Simulation summary

Crystal  Symmetry  System  lab value  Theory  Remark  Result
Zn7CaO8  P3m1  +0.75% biaxial strain in the (10-10) plane  -  r²SCAN  -  atomic volume 12.5 Å3/atom
GaB4N3P2  Cm  -  -  r²SCAN  -  E_form -0.41 eV/atom
VAuO3  R-3  -  -  r²SCAN  -  directionally averaged hole effective mass (harmonic mean) 1.681 mₑ; Γ-point frequency of the computational cell's topmost phonon branch 781.2 cm-1
In4PNSb2  Amm2  -  -  AM05  -  E_form 0.09 eV/atom
L10 CuAu  -  -1% uniaxial strain along [110]  -  EAM (force field)  without LO-TO splitting  highest Γ-point phonon frequency 196 cm-1
MoPAs  C2/m  -  -  PBEsol  -  calculated VBM–CBM gap 0.00 eV
GaAuYMg  F-43m  -1% uniaxial strain along [110]  -  r²SCAN  doubtful  mean density of states in a window of roughly ±0.2 eV centred on EF 0.316 states/eV per atom; mean magnitude of the group velocity on the Fermi surface 8.846 10⁵ m/s
Ca4H5F3  P-43m  -  -  PBEsol  -  longitudinal acoustic velocity (polycrystalline average) 6.814 km s⁻¹; speed of sound (shear waves, polycrystal) 3.955 km s⁻¹; Debye temperature (elastic) 554.8 K
L10 PtCo  P4/mmm  -2.4% uniaxial strain along [110]  unstrained PtCo (P4/mmm): net moment = 1.2 μB/atom  BLYP  -  magnetic moment per atom 1.14 μB/atom
Zr3Te  P4/mmm  -  -  PBEsol  -  min. optical phonon freq. at Γ (imag. as negative) -120.1 cm-1
TaCa2CsO5  Immm  -  -  PBEsol  doubtful  directionally averaged hole effective mass (harmonic mean) 1.744 mₑ
Bi2GaInMg4N8  Pm  -  -  MACE-MPA-0 (machine-learned potential)  -  atomic volume 14.7 Å3/atom
ZnRuBa2O6  Fm-3m  +1% uniaxial strain along [111]  -  PBEsol  not the ground state  magnetic moment per atom 0.20 μB/atom
YZn2Al  Amm2  -  -  r²SCAN  -  E_form -0.43 eV/atom
BiTaK2O6  Fm-3m  -  -  rev-vdW-DF2  -  calculated lowest direct band-gap energy E_dir 0.490 eV
Ta3TiC2Sn2  P3m1  -  -  optB88-vdW  -  calculated VBM–CBM gap 0.00 eV
IrRuBaGe2  I-4m2  -  -  LDA  -  E_form -0.58 eV/atom
Hg4SSeTe2  P3m1  -  -  r²SCAN  -  ρ_calc 7.684 g/cm3; nearest-neighbor distance averaged over all atoms 2.700 Å; unit-cell edge length a 4.465 Å; c-axis lattice parameter 14.63 Å; average of the 4 shortest interatomic distances from the Hg site 2.741 Å
SbInO3  R3c  -  -  r²SCAN  doubtful  atomic volume 15.8 Å3/atom
MgThN2  Pmmn  -  -  revTPSS  -  calculated VBM–CBM gap 0.96 eV
Al4PAsSb2  R3m  -  -  HSE06  -  atomic volume 25.4 Å3/atom
Cu2NiRh  Fm-3m  on the lattice of RhNiZn2  -  HSE06  -  mean density of states in a window of roughly ±0.2 eV centred on EF 0.512 states/eV per atom; near-EF spin polarization -54.26 %; maximum local spin moment 1.369 Bohr magnetons
MgAgCuIn  F-43m  -  -  PET-MAD-S 1.6 (machine-learned potential)  -  E_form -0.10 eV/atom
Al2GaSb3  I-4m2  at 1 GPa  -  PBEsol+D3  -  atomic volume 28.4 Å3/atom